Computed values

formula & space group & method & remark & result & lab value \\
\hline
monoclinic Sb$_{2}$Se$_{2}$Te & Cm & r²SCAN+D3(BJ) & - & mean atomic volume 28.9 Å³ per atom & Sb2Se2Te (R3m): volume 28.79 Å³/atom (diffraction) \\
Na2PS4Sc & P2/m & r²SCAN+D3(BJ)-ATM & - & mean atomic volume 19.1 Å³ per atom & - \\
tetragonal ordered Ba$_{0.5}$Sr$_{0.5}$NiSi & P4mm & r²SCAN & - & elastic constant C$_{33}$ 31.65 GPa; elastic constant C$_{44}$ 9.78 GPa; Poisson's ratio from the Hill-averaged bulk and shear moduli 0.238; longitudinal sound speed in the polycrystalline material 3.425 km s⁻¹; transverse wave speed c$_{T}$ in a polycrystalline solid 2.009 km s⁻¹; θ$_{D}$^el 225.5 K & - \\
InAl3O6 & Cm & SevenNet-0 (machine-learned potential) & - & formation energy -2.63 eV atom⁻¹ & - \\
rhombohedral Pt$_{2}$MgCaO$_{6}$ & R3 & r²SCAN & - & calculated direct gap E$_{g}$,dir 1.383 eV & - \\
TiNb6In & Pm-3 & AM05+SOC & - & calculated energy band gap 0.00 eV & - \\
monoclinic AlAg$_{2}$ & C2/m & r²SCAN & - & lowest zone-center optical phonon frequency (negative if imaginary) 61.99 1/cm & - \\
cubic Rh$_{7}$Ru & Fm$\bar{3}$m & revTPSS & doubtful & density of states N(E) averaged over approximately E$_{F}$ ± 0.2 eV 1.246 states/eV per atom & - \\